Calculated properties

Task: estimate the r2SCAN result for WSe$_3$ (Pm$\bar{3}$m, #221).
Answer: density 5.893 g/cm³, mean distance to the nearest neighbour 2.456 Å, lattice constant a 4.913 Å and mean distance from the Se site to its 2 nearest neighbours 2.456 Å

Q: What does MACE-MPA-0 (machine-learned potential) give for PdSiAs (F$\bar{4}$3m, #216)?
A: The energy of formation is -0.12 eV/atom.

Q: What does LDA give for InAl$_2$As$_2$Sb (P3m1, #156)?
A: The volume is 25.8 Å³/atom.

Task: estimate the SevenNet-0 (machine-learned potential) result for SnSi$_3$O$_8$ (Cmmm, #65).
Answer: volume 9.1 Å³/atom

Q: What does PBEsol give for HgZnSTe (P3m1, #156)?
A: The volume is 26.6 Å³/atom.

Task: estimate the PBEsol result for GaAlP$_2$ (P3m1, #156) ([1$\bar{1}$00] axis strained uniaxially by +2%).
Answer: volume 20.6 Å³/atom

Task: estimate the PBEsol result for Sc$_3$Al$_5$N$_8$ (Cm, #8) (at the lattice parameters of Ga$_3$Al$_5$N$_8$).
Answer: mean electron mass 1.00 m_e

Q: What does MACE-MPA-0 (machine-learned potential) give for CuCo$_2$ (P$\bar{6}$m2, #187) (remark: without LO-TO splitting)?
A: The top optical phonon is 249 cm-1.

Q: What does PET-OMat-S+D3(BJ) (machine-learned potential) give for Na$_2$SnMoO$_6$ (R$\bar{3}$, #148)?
A: The shear modulus (Hill average) is 58.39 GPa, the Young's modulus (Hill average) is 153.8 GPa, the elastic constant C11 is 255.4 GPa, the elastic constant C12 is 91.11 GPa, the elastic constant C13 is 86.63 GPa and the elastic constant C33 is 221.8 GPa.

Q: What does PBEsol give for InVSe$_4$ (P2$_1$/c, #14) ([010] axis strained uniaxially by -1%)?
A: The density of states within about 0.4 eV of the Fermi level is 0.529 states/eV per atom, the spin polarisation near the Fermi level is 12.62 %, the largest spin moment on one atom is 1.458 μB, the energy relative to the unstrained cell is 0.825 meV/atom and the uniaxial stress, positive in tension is -1.204 GPa.

Q: What does MACE-MPA-0 (machine-learned potential) give for Pt7Ni (P2/m) (-2% biaxial strain in the (001) plane)?
A: The energy relative to the unstrained cell is 14.62 meV/atom and the mean in-plane stress, positive in tension is -8.158 GPa.

Q: What does CHGNet 0.3.0 (machine-learned potential) give for Fe$_3$Se$_4$ (C2/m, #12)?
A: The volume is 16.6 Å³/atom.
Experimentally, it has a volume of 17.70 Å³/atom (diffraction).